1. TiAl2 (P6/mmm, hexagonal): r²SCAN E_f -0.3 eV per atom
2. Zn(OH)F (Pnma): r²SCAN+rVV10 E_f -1.9 eV per atom
3. Mn2NCl (R-3m, rhombohedral): GGA-PBE E_f -0.3 eV per atom
4. Na2LiAs (P63/mmc): r²SCAN+rVV10 E_f -0.6 eV per atom
5. Lu3Zn4 (I4/mmm): r²SCAN E_f -0.3 eV per atom
6. HfNi3B4 (P63/m, hexagonal): GGA-PBE E_f -0.4 eV per atom
7. EuIr2GeAs (P4/nmm, tetragonal): r²SCAN E_f -0.7 eV per atom
8. Ti2Pt2In (P42/mnm, tetragonal): r²SCAN E_f -0.9 eV per atom
9. RbCd2Tl2 (I4/mmm, tetragonal): r²SCAN E_f -0.1 eV per atom
10. KNbO3 (Pm-3m): r²SCAN E_f -2.8 eV per atom; vs measured: KNbO3 (orthorhombic perovskite, Amm2): formation enthalpy = -1336 kJ/mol (powder, 298 K, oxide melt solution calorimetry with thermochemical cycle)
11. CsLa4Sb3SeS (R3m): HSE E_f -1.7 eV per atom
12. LaPmO3 (Cm, monoclinic): r²SCAN E_f -3.7 eV per atom
13. AgBaYSe3 (Cmcm, orthorhombic): r²SCAN E_f -1.8 eV per atom
14. CoMo2S4 (C2/m, monoclinic): r²SCAN E_f -0.7 eV per atom
15. Ba3TiTe5 (P63/mcm, hexagonal): GGA-PBE E_f -1.4 eV per atom
16. NaCdAs (Pnma, orthorhombic): r²SCAN E_f -0.5 eV per atom